Within HSE06@PBE, rhombohedral AgNO3 in R-3c is found to have a calculated band gap of 3.2 eV.
Within DFT-LDA, rock-salt TaC (uniaxially strained by +0.75% along [111]) is found to have a density of states at the Fermi level of 0.324 states/eV per atom and a mean Fermi velocity of 9.451 10⁵ m/s.
monoclinic GeSiO4 in P21 (uniaxially strained by -0.8% along [001]) was studied in GGA-PBEsol, where its hole mass (harmonic mean over directions) equals 2.696 m_e.
tetragonal SiZrO4 in P-4m2 (pressure: 3 GPa) was studied in GGA-PBEsol, where its lattice constant a equals 3.313 Å, its lattice constant c equals 5.357 Å, its density equals 5.177 g/cm³, its mean distance to the nearest neighbour equals 1.881 Å and its shortest distance from Zr to another atom equals 1.940 Å. In experiments on SiZrO4 (zircon, I41/amd) at ambient pressure, the density is 4.6 g/cm³ (natural zircon sand grains).
trigonal Al2PAs in P3m1 was studied in GFN1-xTB (tight binding), where its lowest optical phonon at the zone centre (negative if imaginary) equals 67.13 cm⁻¹.
orthorhombic WVO4 in Cmmm (ε_biax = -0.5% in the (010) plane) was studied in GGA-PBE, where its volume equals 11 Å³/atom.
Within AM05, open-framework Si (Si24) is found to have a bulk modulus of 82 GPa. Experiment gives it a bulk modulus of 91 GPa (powder, synchrotron X-ray diffraction in a diamond anvil cell).
tetragonal TaNbO4 in P-421m was studied in GGA-PBEsol, where its volume equals 12 Å³/atom.
Within WC, Cd2Mn2SeTe3 in P3m1 is found to have an energy of formation of -0.2 eV/atom.
Within PBE+D3(BJ), trigonal Al4Se3S in P3m1 (remark: doubtful) is found to have a volume of 24 Å³/atom.
Within r²SCAN, In2ClI in P4/mmm (remark: without LO-TO splitting) is found to have a top optical phonon of 76 cm-1.
trigonal CdZrCSe in P3m1 was studied in GGA-PBEsol, where its volume equals 22 Å³/atom.
Within PBE+D3(BJ), 3R-MoSSe in R3m is found to have a volume of 18 Å³/atom.
Within r²SCAN, cubic perovskite SrSnO3 (remark: doubtful) is found to have a volume of 13 Å³/atom. Experimentally, SrSnO3 (Pnma) has a volume of 13.13 Å³/atom (diffraction).
Within MACE-MPA-0 (machine-learned potential), rutile RuO2 (ε_biax = +2.4% in the (001) plane) is found to have a volume of 11 Å³/atom. In the lab, unstrained RuO2 (P42/mnm) shows a volume of 10.46 Å³/atom (diffraction).
Within GGA-PBE, tetragonal VO2 in I41/amd is found to have a net moment of 0.3 μB/atom.
Within DFT-LDA, trigonal CaCdZnSb2 in P3m1 (remark: doubtful) is found to have a density of states within about 0.2 eV of the Fermi level of 0.038 states/eV per atom.
orthorhombic GeS (uniaxially strained by -1% along [010]) was studied in rev-vdW-DF2, where its volume equals 21 Å³/atom. In the lab, unstrained GeS (Pnma) shows a volume of 20.54 Å³/atom (diffraction).
Within rigid-ion Morse (force field), tetragonal MgZnO2 in P-4m2 is found to have a volume of 12 Å³/atom.
rhombohedral Pb2SeTe in R-3m was studied in PW91, where its calculated band gap equals 0.5 eV. Measurements on PbSe0.5Te0.5 (alloy, Fm-3m) find a band gap of 0.3 eV (300 K, optical gap).
Within GGA-PBE, rhombohedral NiAgAl2 in R3m (ε_biax = -3% in the (0001) plane) is found to have a strain normal to the (0001) plane of 2.025 %.
Within MACE-MPA-0 (machine-learned potential), tetragonal RuPt in P4/mmm is found to have an energy of formation of 0.1 eV/atom.
Within MACE-MPA-0 (machine-learned potential), orthorhombic SiSn in Imm2 is found to have a shear modulus (Hill average) of 18.18 GPa, a Young's modulus (Hill average) of 49.20 GPa, a Poisson's ratio (Hill average) of 0.353, a Vickers hardness (empirical estimate) of 2.746 GPa, a longitudinal speed of sound in a polycrystal of 4.356 km/s and a transverse speed of sound in a polycrystal of 2.077 km/s.
Within GGA-PBEsol, CrMoN2 in P-3m1 is found to have a lowest optical phonon at the zone centre (negative if imaginary) of 183.3 cm⁻¹.
Within PBE+U, Li2NiCr3O8 in R-3m is found to have a volume of 10 Å³/atom.
Within PET-OMat-S (machine-learned potential), cubic PtGa2 in Fm-3m (constrained to the PtSn2 lattice) is found to have a bulk modulus of 15 GPa.
Within LDA (VWN), a 2D sheet of MoTe2 (uniaxially strained by +6% along a shortest lattice vector, transverse dimensions unchanged) (remark: doubtful) is found to have a density of states within about 0.2 eV of the Fermi level of 0.173 states/eV per atom.
Within GGA-PBE, rhombohedral Zn2STe in R3m is found to have a volume of 25 Å³/atom.
trigonal NbW2CN2 in P3m1 (pressure: 8 GPa) was studied in BLYP, where its density of states within about 0.4 eV of the Fermi level equals 0.512 states/eV per atom.
Within GGA-PBE, orthorhombic Nb3MoRu5Co3 in Pmm2 is found to have a density of states within about 0.4 eV of the Fermi level of 1.091 states/eV per atom.
Sc4IrCuZn2 in R-3m was studied in optB88-vdW, where its density of states within about 0.2 eV of the Fermi level equals 0.575 states/eV per atom.
trigonal HfNb2CN2 in P3m1 was studied in MACE-MPA-0 (machine-learned potential), where its energy of formation equals -1.1 eV/atom.